Relaxed structures from a DFT study of cubic BN (F-43m) with Sn on 3.12% of the B sites (2.7×10²¹ cm⁻³); periodic array of neutral dopants, at the undoped r2SCAN lattice

They can include metastable forms, forms that only their symmetry keeps from distorting, and reference structures, such as a clean host or a free molecule. Many lattices were held, and may come from another functional.

A doped cell (31 B, 32 N and 1 Sn atoms), relaxed in r2SCAN on the undoped crystal's lattice:
64
Lattice="7.2194 0 0 0 7.2194 0 0 0 7.2194" pbc="T T T"
B 1.864 1.868 0.02
B 5.351 5.354 0.02
N 4.507 0.902 0.899
N 2.737 2.74 0.905
N 6.316 2.711 0.899
N 0.899 4.511 0.899
N 4.478 4.482 0.905
N 2.708 6.32 0.899
N 1.084 1.088 1.084
N 6.131 6.135 1.084
B 3.617 1.815 1.812
B 1.812 3.62 1.812
B 5.404 3.602 1.812
B 3.598 5.407 1.812
B 1.864 0.023 1.865
B 0.02 1.868 1.865
B 7.195 5.354 1.865
B 5.351 7.199 1.865
N 2.737 0.908 2.737
N 6.316 0.902 2.708
N 0.905 2.74 2.737
N 4.51 2.709 2.705
N 2.705 4.513 2.705
N 6.31 4.482 2.737
N 0.899 6.32 2.708
N 4.478 6.314 2.737
B 3.608 0.001 3.608
B 7.217 0.001 3.608
B 1.811 1.815 3.617
B 5.404 1.815 3.598
B 3.607 3.611 3.608
B 7.217 3.611 3.608
B 1.812 5.407 3.598
B 5.404 5.407 3.617
N 0.899 0.902 4.508
N 4.479 0.908 4.479
N 2.705 2.709 4.51
N 6.31 2.74 4.479
N 0.905 4.482 4.479
N 4.51 4.513 4.51
N 2.737 6.314 4.479
N 6.317 6.319 4.508
B 5.351 0.023 5.351
B 3.598 1.815 5.404
B 7.195 1.868 5.351
B 1.811 3.602 5.404
B 5.404 3.62 5.404
B 0.02 5.354 5.351
B 3.617 5.407 5.404
B 1.864 7.199 5.351
N 6.131 1.087 6.132
N 1.084 6.135 6.131
N 2.707 0.902 6.317
N 0.899 2.711 6.316
N 4.478 2.74 6.311
N 2.737 4.482 6.311
N 6.316 4.511 6.317
N 4.508 6.32 6.316
B 3.607 0.001 7.217
Sn 7.217 0.001 7.218
B 5.351 1.868 7.196
B 3.607 3.611 7.217
B 7.217 3.611 7.217
B 1.864 5.354 7.196
